{"compound": "monoclinic AgBr6Pt", "space_group": "C2/m", "method": "optB88-vdW", "volume [Å³ per atom]": 27.6}
{"compound": "rhombohedral Ge3Sc2Se3Te3", "space_group": "R3m", "system": "+3.6% (0001) biaxial strain", "method": "r²SCAN+rVV10", "volume [Å³ per atom]": 27.6}
{"compound": "triclinic C8H20Cu2I2N4S4", "space_group": "P-1", "system": "+0.75% (010) biaxial strain", "experimental value": "unstrained C8H20Cu2I2N4S4 (P-1): volume = 12.75 Å³/atom (296 K, diffraction)", "method": "PET-OMAD-S+D3(BJ) (machine-learned potential)", "volume [Å³ per atom]": 11.3}
{"compound": "monoclinic CdS3Se3Sn3Zn2", "space_group": "Cm", "method": "r²SCAN", "volume [Å³ per atom]": 27.2}
{"compound": "tetragonal CaCdLa", "space_group": "I4mm", "method": "SevenNet-l3i5 (machine-learned potential)", "remark": "doubtful: it relaxed to a cell whose proportions differ from the given one's by over 8%", "volume [Å³ per atom]": 32.9}
{"compound": "orthorhombic FeGaSi2", "space_group": "Cmcm", "method": "r²SCAN", "volume [Å³ per atom]": 13.0}
{"compound": "face-centered cubic Au", "system": "+1.5% (111) biaxial strain", "experimental value": "unstrained Au (Fm-3m): volume = 16.88 Å³/atom (293 K, diffraction)", "method": "DFT-LDA", "volume [Å³ per atom]": 16.7}
{"compound": "orthorhombic GePtSiTi", "space_group": "Pmn21", "method": "optPBE-vdW", "volume [Å³ per atom]": 16.3}
{"compound": "Au3Cu", "space_group": "Pmmn", "experimental value": "Au3Cu (Pm-3m): volume = 15.58 Å³/atom (diffraction)", "method": "MACE-MPA-0 (machine-learned potential)", "volume [Å³ per atom]": 16.8}
{"compound": "rhombohedral Ca6Eu", "space_group": "R-3", "method": "GGA-PBEsol", "volume [Å³ per atom]": 39.9}
{"compound": "tetragonal AgHfZr2", "space_group": "P4/mmm", "system": "+1% (110) biaxial strain", "method": "GGA-PBEsol", "volume [Å³ per atom]": 20.8}
{"compound": "triclinic Cu4NbTi4W3", "space_group": "P-1", "method": "HSE", "volume [Å³ per atom]": 14.9}
{"compound": "rhombohedral Nb3Sb2", "space_group": "R-3m", "system": "at 1 gigapascals", "method": "r²SCAN+D3(BJ)-ATM", "volume [Å³ per atom]": 21.0}
{"compound": "monoclinic I4KSb", "space_group": "C2/m", "method": "HSE06+D3(BJ)", "volume [Å³ per atom]": 40.1}
{"compound": "trigonal Co3SiZn2", "space_group": "P-3m1", "method": "optPBE-vdW", "volume [Å³ per atom]": 11.5}
{"compound": "tetragonal CaNiSc2", "space_group": "P4/mmm", "method": "r²SCAN", "volume [Å³ per atom]": 23.5}
{"compound": "rhombohedral ordered Mg0.5Zn0.5Se", "space_group": "R3m", "method": "GGA-PBEsol", "volume [Å³ per atom]": 24.2}
{"compound": "MnZn2InN", "space_group": "P4/mmm", "method": "GGA-PBEsol", "volume [Å³ per atom]": 14.1}
{"compound": "Ti10Zn8GaGe", "space_group": "I4/mmm", "method": "r²SCAN+SOC", "volume [Å³ per atom]": 15.2}
{"compound": "orthorhombic Al10Co3NiTi2", "space_group": "Amm2", "system": "+0.8% uniaxial deformation along [010]", "method": "r²SCAN", "volume [Å³ per atom]": 13.6}
{"compound": "tetragonal SrTe3", "space_group": "P-421m", "method": "HSE", "volume [Å³ per atom]": 33.2}
{"compound": "trigonal Br2GeLa2", "space_group": "P-3m1", "method": "rev-vdW-DF2", "volume [Å³ per atom]": 33.1}
{"compound": "CsRbAg2SSe", "space_group": "Amm2", "method": "r²SCAN", "volume [Å³ per atom]": 37.1}
{"compound": "triclinic C8H9NSe", "space_group": "P-1", "method": "PET-OMat-S+D3(BJ) (machine-learned potential)", "volume [Å³ per atom]": 10.2}
{"compound": "Hf2CN", "space_group": "C2/m", "system": "at 1.5 GPa", "method": "PET-OMat-S (machine-learned potential)", "volume [Å³ per atom]": 12.0}
{"compound": "FeTi2Ga2", "space_group": "P4/mbm", "system": "+3% biaxial strain in the (001) plane", "method": "GGA-PBEsol", "volume [Å³ per atom]": 15.0}
{"compound": "monoclinic C3Si7", "space_group": "Cm", "system": "+1.6% (001) biaxial strain", "method": "MEAM (force field)", "volume [Å³ per atom]": 14.4}
{"compound": "CO2", "space_group": "R-3c", "system": "at 1 GPa", "experimental value": "CO2 (Pa-3) at ambient pressure: volume = 14.82 Å³/atom (150 K, diffraction)", "method": "rVV10", "volume [Å³ per atom]": 12.9}
{"compound": "orthorhombic ordered GaP0.2As0.8", "space_group": "Imm2", "method": "GGA-PBEsol", "volume [Å³ per atom]": 22.1}
{"compound": "orthorhombic Pb3Te4Y", "space_group": "Cmmm", "method": "GGA-PBEsol", "volume [Å³ per atom]": 32.7}
{"compound": "monoclinic N4Ta2Ti3", "space_group": "C2/m", "system": "at 4 gigapascals", "method": "TM", "volume [Å³ per atom]": 10.7}
{"compound": "Ge7C", "space_group": "P-43m", "method": "GGA-PBEsol", "volume [Å³ per atom]": 19.8}